Calculated properties

tetragonal TaWMo (I4mm, #107) was studied in DFT (PBEsol), where its computed E_gap equals 0.00 eV.

trigonal In2GaN2Sb (P3m1, #156) was studied in DFT (PBE), where its DOS near EF (about ±0.2 eV) equals 0.209 states/eV per atom.

Within DFT (LDA), orthorhombic CsYHgSe3 (Cmcm, #63) (under biaxial strain of +1% in the (001) plane) is found to have an average volume per atom of 29.7 Å3/atom. When unstrained CsYHgSe3 (Cmcm) is measured, the volume is 30.65 Å³/atom (153 K, diffraction).

trigonal ordered In0.5Ga0.5S0.25Se0.75 (P3m1, #156) (0.5 GPa) was studied in PBE+D2, where its computed E_gap equals 0.65 eV.

CuCo2 (P-3m1) was studied in EAM (force field), where its G_VRH equals 60.82 GPa, its Young's modulus E in the Hill approximation equals 160.8 GPa, its elastic constant C11 equals 261.5 GPa, its elastic constant C12 equals 111.3 GPa, its elastic constant C13 equals 83.99 GPa and its elastic constant C33 equals 276.5 GPa.

tetragonal ordered GaP0.5As0.5 (P-4m2, #115) was studied in DFT (PBE) (remark: doubtful), where its static dielectric constant equals 15.1.

Within DFT (PBEsol), orthorhombic Cs3Cl2Br (Immm, #71) (-1.2% uniaxial deformation along [100]) is found to have a longest Br–neighbour distance in the first coordination sphere of 3.569 Å and an average strain perpendicular to the loading direction of 0.429 %.

Within PET-OMat-S (machine-learned potential), ZrSi (Cmmm) (on the lattice of TiSi) (remark: without LO-TO splitting) is found to have a highest Γ-point phonon frequency of 444 1/cm.

rhombohedral RbGeI3 (R3m) (-1.5% biaxial strain in the (10-10) plane) was studied in HSEsol, where its computed E_gap equals 0.37 eV.

trigonal ordered Cs0.5K0.5Br (P-3m1, #164) ((0001) plane strained biaxially by +1.5%, remaining dimensions unchanged) was studied in HSE06+D3(BJ), where its computed minimum direct energy gap equals 5.499 eV.

CuBr (Pa-3) (at 2 GPa) was studied in GFN1-xTB (tight binding), where its lowest zone-center optical phonon frequency (negative if imaginary) equals 26.48 1/cm.

orthorhombic GeSi2O6 (C222, #21) (under biaxial strain of +1% in the (010) plane) was studied in DFT (PBEsol), where its average volume per atom equals 14.8 Å3/atom.

Within DFT (PBEsol), hexagonal Ti5Ge3 (P6_3/mcm, #193) (-3% uniaxial deformation along [0001]) is found to have a DOS near EF (about ±0.4 eV) of 0.677 states/eV per atom, a strain-induced change in total energy of 12.13 meV per atom and a σ_uniaxial (tensile > 0) of -8.609 GPa.

Within DFT (PBEsol), hexagonal Ni4AlAs3 (P-6m2, #187) (-1.5% uniaxial deformation along [0001]) is found to have a DOS near EF (about ±0.2 eV) of 0.535 states/eV per atom, a strain-induced change in total energy of 1.656 meV per atom and a σ_uniaxial (tensile > 0) of -2.701 GPa.

Co2Ag3Cu11 (P3m1) (-1.6% uniaxial strain along [0001]) was studied in DFT (LDA), where its cell parameter a equals 2.592 Å, its unit-cell edge length c equals 32.64 Å, its calculated density equals 9.973 g/cm^3, its average nearest-neighbor distance equals 2.485 Å, its shortest Cu nearest-neighbour distance equals 2.437 Å and its longest Cu–neighbour distance in the first coordination sphere equals 2.671 Å.

orthorhombic Ti2Nb3CN4 (Immm, #71) (under biaxial strain of +2.4% in the (010) plane) was studied in PET-OMAD-S (machine-learned potential), where its average volume per atom equals 10.6 Å3/atom.